{"compound": "rhombohedral Ni₄O₈Sr", "space_group": "R-3m, No. 166", "method": "DFT-PBEsol", "remark": "doubtful: the moment doesn't fit the electron count, so bands are partly filled on this k-mesh", "DOS near EF (about ±0.4 eV) [states/eV per atom]": 0.645, "spin polarization near EF [%]": 45.57, "largest atomic spin magnetic moment [μB]": 0.990}
{"compound": "orthorhombic CoCrHf", "space_group": "Amm2, No. 38", "system": "point defect V_Hf× (next to 5 Co, 7 Cr and 4 Hf), supercell of 36 atoms", "method": "DFT-PBEsol", "DOS near EF (about ±0.4 eV) [states/eV per atom]": 1.142}
{"compound": "rhombohedral MgNi₄O₈", "space_group": "R-3m, No. 166", "system": "point defect P_O (3-fold site), 1 of 16 replaced", "method": "DFT-PBEsol", "remark": "not the ground state; doubtful", "substitutional energy [eV]": 2.06}
{"compound": "tetragonal Ni₄P₂Y", "space_group": "P4₂/mnm, No. 136", "system": "(0 0 1) surface plane, 7.1 Å thin film", "method": "DFT (r2SCAN)", "vacuum work function [eV]": 4.21}
{"compound": "tetragonal CoSn₄", "space_group": "I4₁/acd, No. 142", "system": "(0 0 1) surface plane, 17.3 Å thin film", "method": "DFT (r2SCAN)", "vacuum work function [eV]": 4.50}
{"compound": "trigonal As₃Ca₃Mg₆P₂Sb", "space_group": "P31m, No. 157", "method": "DFT (r2SCAN)", "average volume per atom [A^3/atom]": 23.6}
{"compound": "PdCuIn4", "space_group": "I422", "system": "(100) surface, 9.9 Å film", "method": "r2SCAN+SOC", "remark": "doubtful", "DOS near EF (about ±0.2 eV) [states/eV per atom]": 0.401}
{"compound": "MgZn3Te4", "space_group": "P3m1", "system": "(11-20) surface, 4.3 Å film", "lab value": "bulk MgZn3Te4 (alloy, F-43m): band gap = 2.4 eV (UV-vis-NIR transmittance)", "method": "r2SCAN+rVV10", "calculated Eg (direct) [eV]": 3.220}
{"compound": "Cs2SO3", "space_group": "P-3m1", "method": "SevenNet-l3i5 (machine-learned potential)", "average volume per atom [A^3/atom]": 24.3}
{"compound": "orthorhombic LiN₄NbSc₂", "space_group": "Fmm2, No. 42", "method": "TASK", "calculated largest Eg near the Fermi energy [eV]": 1.448, "calculated energy gap between occupied and unoccupied states [eV]": 1.448}
{"compound": "hexagonal C₂MoSc", "space_group": "P6₃/mmc, No. 194", "system": "(11-20) surface plane, 6.2 Å thin film", "method": "DFT-PBEsol", "surface energy σ [J/m2]": 2.82}
{"compound": "Pt4PdNi3Ge8", "space_group": "Cm", "system": "Cu substituting for Ni (site 3 of 3), 1 in 6", "method": "vdW-DF-cx", "remark": "doubtful: it includes the strain energy of another functional's geometry", "substitutional energy [eV]": 0.94}
{"compound": "Mg8PdAu2", "space_group": "Immm", "system": "(001) surface, 6.2 Å film", "method": "v2-sregTM", "vacuum work function [eV]": 3.87}
{"compound": "orthorhombic S₂SeY₂", "space_group": "Immm, No. 71", "system": "(1 0 0) surface plane, 12.0 Å thin film", "method": "MVS", "electron affinity (EA) [eV]": 3.05}
{"compound": "MgCu2SnSe4", "space_group": "I-42m", "system": "In substituting for Sn, 1 in 4", "method": "DFT (LDA)", "calculated energy gap between occupied and unoccupied states [eV]": 0.000}
{"compound": "monoclinic CsIn₂O₂Rb", "space_group": "Cm, No. 8", "system": "(0 1 0) surface plane, 7.1 Å thin film", "method": "r2SCAN+D3(BJ)-ATM", "remark": "doubtful: the cells may differ in a second way, such as a distortion that only some of them made, so their differences needn't come from the stated change", "electron affinity (EA) [eV]": 2.07}
{"compound": "monoclinic As₈Ga₃In₅", "space_group": "Pm, No. 6", "system": "point defect V_As× (site 5 of 8), supercell of 32 atoms", "method": "DFT-PBEsol", "remark": "doubtful", "total magnetic moment per cell [μB]": 0.399, "largest atomic spin magnetic moment [μB]": 0.035}
{"compound": "tetragonal Al₄Au₃GeLa₂", "space_group": "P-4m2, No. 115", "system": "point defect Laᵢ×, pure-element reservoirs, 30-atom supercell", "method": "r2SCAN+D3(BJ)+SOC", "remark": "doubtful: it includes the strain energy of another functional's geometry", "defect formation energy [eV]": 2.92}
{"compound": "monoclinic CoGaInY₂", "space_group": "Cm, No. 8", "method": "DFT-PBEsol", "average volume per atom [A^3/atom]": 21.1}
{"compound": "tetragonal Fe₅Si", "space_group": "P4/mmm, No. 123", "system": "(1 0 1) surface plane, 10.6 Å thin film", "method": "DFT-PBEsol", "vacuum work function [eV]": 4.23}
{"compound": "quaternary Heusler CoCrFeGe", "space_group": "F-43m, No. 216", "system": "(1 1 0) surface plane, 8.0 Å thin film", "method": "SevenNet-0 (machine-learned potential)", "surface energy σ [J/m2]": 1.67}
{"compound": "orthorhombic Rh₅V", "space_group": "Cmmm, No. 65", "system": "(0 1 0) surface plane, 11.2 Å thin film", "method": "hybrid DFT (HSE06)", "vacuum work function [eV]": 4.62}
{"compound": "LaPd4Ge2", "space_group": "P42/mnm", "system": "(001) surface, 3.9 Å film", "method": "PET-OMat-S (machine-learned potential)", "surface energy σ [J/m2]": 1.15}
{"compound": "tetragonal Co₃NiSi₈", "space_group": "P4/mmm, No. 123", "system": "point defect Mn_Co (site 1 of 2), 1 of 12 replaced", "method": "DFT (r2SCAN)", "substitutional energy [eV]": 1.72}
{"compound": "monoclinic O₂Si", "space_group": "C2/m, No. 12", "lab value": "O2Si (quartz, P3121): band gap = 9.3 eV (single crystal, 298 K, indirect)", "method": "B3PW91", "calculated largest Eg near the Fermi energy [eV]": 7.977, "calculated energy gap between occupied and unoccupied states [eV]": 7.977}
{"compound": "V3Al", "space_group": "P4/mmm", "system": "Ta substituting for V (9-fold site), 8.33% Ta", "method": "DFT-PBEsol", "DOS near EF (about ±0.4 eV) [states/eV per atom]": 0.832}
{"compound": "cubic Cr₂MnTi", "space_group": "F-43m, No. 216", "system": "point defect V_Ti×, supercell of 32 atoms", "method": "AM05", "DOS near EF (about ±0.4 eV) [states/eV per atom]": 0.914, "spin polarization near EF [%]": -0.10, "total magnetic moment per cell [μB]": 0.270, "largest atomic spin magnetic moment [μB]": 0.052}
{"compound": "hexagonal BCo₆Ge₂", "space_group": "P-62m, No. 189", "system": "point defect B_Ge×, supercell of 27 atoms", "method": "PBEsol+DMFT", "maximum long-time d-shell magnetic moment in the paramagnetic phase [μB]": 0.559, "largest instantaneous d-shell magnetic moment [μB]": 1.521}
{"compound": "orthorhombic Li₂O₃Zr", "space_group": "Cmmm, No. 65", "system": "(0 1 0) surface plane, 19.0 Å thin film", "method": "hybrid DFT (HSE06)", "surface energy σ [J/m2]": 0.58}
{"compound": "rhombohedral LaSSeY", "space_group": "R3m, No. 160", "method": "DFT (r2SCAN)", "average volume per atom [A^3/atom]": 24.7}
{"compound": "γ-InSe", "space_group": "R3m", "system": "Pd substituting for Se (site 1 of 2), 7.14% Pd", "lab value": "undoped InSe (rhombohedral, R3m): band gap = 1.32 eV (indirect)", "method": "hybrid DFT (HSE06)", "calculated largest Eg near the Fermi energy [eV]": 1.452, "calculated energy gap between occupied and unoccupied states [eV]": 1.452}
{"compound": "CdZn4Se4Te", "space_group": "Imm2", "method": "DFT-PBEsol", "lowest optical phonon frequency at Γ (imaginary shown as negative) [cm-1]": 34.76}